First-principles data

With HSE06, we obtain for SrNb2O6 in P-31m (-0.8% biaxial strain in the (0001) plane) a calculated min. direct gap of 5.443 eV, an energy difference ΔE with respect to the unstrained lattice of 2.038 meV/atom and a ⟨σ∥⟩ (tension positive) of -2.651 GPa. Measurements on unstrained SrNb2O6 (P21/c) find a band gap of 4.18 eV (powder, UV-vis diffuse reflectance absorption edge).
With B3PW91, we obtain for C6H8N10O10 in P-1, no. 2 (+1.6% biaxial strain in the (010) plane) a calculated min. direct gap of 3.992 eV.
Calculations on C2As2F12N2Te4 in P2_1/c, no. 14 with HSE06+D3(BJ) yield a calculated min. direct gap of 2.095 eV.
Calculations on Ga3Al2P4Sb in Imm2 (+3% biaxial strain in the (001) plane) with evGW0@PBEsol yield a calculated min. direct gap of 1.388 eV.
With PBEsol, we obtain for Lu6TeO12 in R-3, no. 148 a calculated min. direct gap of 2.467 eV.
With r2SCAN, we obtain for SiNH6F in R3m, no. 160 a calculated min. direct gap of 5.530 eV.
With r²SCAN+rVV10, we obtain for C6H8Br2N2Ni in P2/c a calculated min. direct gap of 1.153 eV.
With DD-RSH-CAM, we obtain for pyrochlore lead pyrotantalate a calculated min. direct gap of 2.809 eV.
Calculations on In3Sc2N5 in C2/m, no. 12 (+1% uniaxial strain along [001]) with TPSS yield a calculated min. direct gap of 1.645 eV.
With Hartree-Fock, we obtain for β-MoSi2 in P6222 a calculated min. direct gap of 5.956 eV.
Calculations on HfSi5N8 in I-4, no. 82 with HSE06 yield a calculated min. direct gap of 4.842 eV.
With HSE06, we obtain for a nanosheet of Mo2S2SeTe (+0.8% biaxial strain in its plane) a calculated min. direct gap of 1.833 eV, an energy difference ΔE with respect to the unstrained lattice of 1.737 meV/atom and an avg. in-plane σ2D (tension > 0) of 1.209 N/m.